At the DFT-r2SCAN level, Na2B2S5 (space group Pnma) shows a pressure derivative of the band gap of 28.4 meV/GPa, a theoretical derivative of the band gap with respect to ln V of -0.45 eV, a theoretical slope of the minimum direct gap vs. ln(V/V0) of -0.43 eV and a bulk modulus under hydrostatic loading of 15.9 GPa.
At the DFT-r2SCAN level, trigonal BaVTeO6 (space group P-31c) shows a pressure derivative of the band gap of 0.0 meV/GPa, a theoretical derivative of the band gap with respect to ln V of 0.00 eV, a theoretical slope of the minimum direct gap vs. ln(V/V0) of -0.14 eV, a fractional change in magnetic moment per fractional change in volume of 0.16 and a bulk modulus under hydrostatic loading of 88.2 GPa.
At the DFT-r2SCAN level, CdZn3O4 (space group Pmn21) shows a pressure derivative of the band gap of 4.8 meV/GPa, a theoretical derivative of the band gap with respect to ln V of -0.66 eV, a theoretical slope of the minimum direct gap vs. ln(V/V0) of -0.66 eV and a bulk modulus under hydrostatic loading of 138 GPa.
At the r2SCAN+rVV10 level, alpha-Tl2Te2O5 shows a pressure derivative of the band gap of -105 meV/GPa, a theoretical derivative of the band gap with respect to ln V of 2.45 eV, a theoretical slope of the minimum direct gap vs. ln(V/V0) of 2.49 eV and a bulk modulus under hydrostatic loading of 23.3 GPa.
According to DFT-r2SCAN, tetragonal Li2BeSiS4 (space group I-4) has a pressure derivative of the band gap of -56.5 meV/GPa, a theoretical derivative of the band gap with respect to ln V of 3.06 eV, a theoretical slope of the minimum direct gap vs. ln(V/V0) of 3.06 eV and a bulk modulus under hydrostatic loading of 54.2 GPa.
According to DFT-r2SCAN, tetragonal BaCaGe (space group P4/nmm) has a pressure derivative of the band gap of -73.6 meV/GPa, a theoretical derivative of the band gap with respect to ln V of 2.30 eV, a theoretical slope of the minimum direct gap vs. ln(V/V0) of 2.30 eV and a bulk modulus under hydrostatic loading of 31.3 GPa.
According to DFT-r2SCAN, orthorhombic Sr2MnS3 (space group Pnma) has a pressure derivative of the band gap of -52.2 meV/GPa, a theoretical derivative of the band gap with respect to ln V of 2.66 eV, a theoretical slope of the minimum direct gap vs. ln(V/V0) of 2.66 eV, a fractional change in magnetic moment per fractional change in volume of 0.11 and a bulk modulus under hydrostatic loading of 51.0 GPa.
At the DFT-r2SCAN level, orthorhombic CN (space group Pnnm) shows a pressure derivative of the band gap of 15.7 meV/GPa, a theoretical derivative of the band gap with respect to ln V of -5.46 eV and a bulk modulus under hydrostatic loading of 347 GPa. When CN (Pnnm) is measured, the bulk modulus is 365 GPa (single crystal, single-crystal XRD on decompression).
According to r2SCAN+U, rhombohedral MgCr3(SO4)6 (space group R3) has a pressure derivative of the band gap of 33.5 meV/GPa, a theoretical derivative of the band gap with respect to ln V of -1.94 eV, a theoretical slope of the minimum direct gap vs. ln(V/V0) of -2.16 eV, a fractional change in magnetic moment per fractional change in volume of 0.25 and a bulk modulus under hydrostatic loading of 58.1 GPa.
At the r2SCAN+rVV10 level, orthorhombic Cd3Zn2TeSe4 (space group Imm2) shows a pressure derivative of the band gap of 34.9 meV/GPa, a theoretical derivative of the band gap with respect to ln V of -1.90 eV, a theoretical slope of the minimum direct gap vs. ln(V/V0) of -1.92 eV and a bulk modulus under hydrostatic loading of 54.6 GPa.
At the r2SCAN+rVV10 level, monoclinic BaTa2S6 (space group C2/m) shows a pressure derivative of the band gap of -59.9 meV/GPa, a theoretical derivative of the band gap with respect to ln V of 2.35 eV, a theoretical slope of the minimum direct gap vs. ln(V/V0) of 2.92 eV and a bulk modulus under hydrostatic loading of 39.3 GPa.
At the DFT-r2SCAN level, rhombohedral Sr4AgF10 (space group R-3m) shows a pressure derivative of the band gap of -14.4 meV/GPa, a theoretical derivative of the band gap with respect to ln V of 1.09 eV, a theoretical slope of the minimum direct gap vs. ln(V/V0) of 1.09 eV, a fractional change in magnetic moment per fractional change in volume of 0.04 and a bulk modulus under hydrostatic loading of 75.5 GPa.
According to DFT-r2SCAN, Mg2B2O5 (space group P21/c) has a pressure derivative of the band gap of 62.0 meV/GPa, a theoretical derivative of the band gap with respect to ln V of -7.67 eV, a theoretical slope of the minimum direct gap vs. ln(V/V0) of -7.68 eV and a bulk modulus under hydrostatic loading of 124 GPa.
According to DFT-r2SCAN, monoclinic K2ZnP4O12 (space group Cc) has a pressure derivative of the band gap of 65.0 meV/GPa, a theoretical derivative of the band gap with respect to ln V of -2.57 eV, a theoretical slope of the minimum direct gap vs. ln(V/V0) of -2.57 eV and a bulk modulus under hydrostatic loading of 39.5 GPa.
According to DFT-r2SCAN, tetragonal MgP2 (space group P4_32_12) has a pressure derivative of the band gap of -22.1 meV/GPa, a theoretical derivative of the band gap with respect to ln V of 1.29 eV, a theoretical slope of the minimum direct gap vs. ln(V/V0) of 1.16 eV and a bulk modulus under hydrostatic loading of 58.2 GPa.
At the r2SCAN+U level, cubic Co3Al2Si3O12 (space group Ia-3d) shows a pressure derivative of the band gap of 7.0 meV/GPa, a theoretical derivative of the band gap with respect to ln V of -1.32 eV, a theoretical slope of the minimum direct gap vs. ln(V/V0) of -1.32 eV, a fractional change in magnetic moment per fractional change in volume of 0.00 and a bulk modulus under hydrostatic loading of 188 GPa.
At the r2SCAN+rVV10 level, triclinic C10H14Cl2CoN2O2 (space group P-1) shows a pressure derivative of the band gap of -12.7 meV/GPa, a theoretical derivative of the band gap with respect to ln V of 0.25 eV, a theoretical slope of the minimum direct gap vs. ln(V/V0) of 0.34 eV, a fractional change in magnetic moment per fractional change in volume of -0.04 and a bulk modulus under hydrostatic loading of 20.0 GPa.
At the r2SCAN+U level, triclinic CaFe2(SeO3)4 (space group P1) shows a pressure derivative of the band gap of 10.8 meV/GPa, a theoretical derivative of the band gap with respect to ln V of -0.61 eV, a theoretical slope of the minimum direct gap vs. ln(V/V0) of -0.56 eV, a fractional change in magnetic moment per fractional change in volume of 0.00 and a bulk modulus under hydrostatic loading of 56.3 GPa.
At the r2SCAN+rVV10 level, monoclinic Cu2Ga2Te3S (space group C2) shows a pressure derivative of the band gap of 67.7 meV/GPa, a theoretical derivative of the band gap with respect to ln V of -4.32 eV, a theoretical slope of the minimum direct gap vs. ln(V/V0) of -4.32 eV and a bulk modulus under hydrostatic loading of 63.8 GPa.
According to DFT-r2SCAN, fluorite ceric oxide has a pressure derivative of the band gap of 17.4 meV/GPa, a theoretical derivative of the band gap with respect to ln V of -3.34 eV, a theoretical slope of the minimum direct gap vs. ln(V/V0) of -3.54 eV and a bulk modulus under hydrostatic loading of 192 GPa. As measured, it has a bulk modulus of 220 GPa (fluorite).
At the DFT-r2SCAN level, orthorhombic BaNiS2 (space group Cmcm) shows a pressure derivative of the band gap of -66.2 meV/GPa, a theoretical derivative of the band gap with respect to ln V of 3.21 eV, a theoretical slope of the minimum direct gap vs. ln(V/V0) of 3.21 eV and a bulk modulus under hydrostatic loading of 48.4 GPa.
According to r2SCAN+U, orthorhombic FeAl4O7 (space group Cmcm) has a pressure derivative of the band gap of -5.2 meV/GPa, a theoretical derivative of the band gap with respect to ln V of 0.70 eV, a theoretical slope of the minimum direct gap vs. ln(V/V0) of 0.49 eV, a fractional change in magnetic moment per fractional change in volume of 0.02 and a bulk modulus under hydrostatic loading of 136 GPa.
At the r2SCAN+rVV10 level, monoclinic SrZnSb (space group C2/m) shows a pressure derivative of the band gap of -5.1 meV/GPa, a theoretical derivative of the band gap with respect to ln V of 0.22 eV, a theoretical slope of the minimum direct gap vs. ln(V/V0) of -0.35 eV and a bulk modulus under hydrostatic loading of 42.1 GPa.
At the r2SCAN+rVV10 level, monoclinic LaYIn2Se4 (space group P2/m) shows a pressure derivative of the band gap of -166 meV/GPa, a theoretical derivative of the band gap with respect to ln V of 6.67 eV, a theoretical slope of the minimum direct gap vs. ln(V/V0) of 6.51 eV and a bulk modulus under hydrostatic loading of 40.3 GPa.